DFT results

compound & space group & theory & volume [A^3/atom] & experiment \\
\hline
Ni & Fm-3m & GGA-PBEsol & 10 & volume 10.94 Å³/atom (293 K, diffraction) \\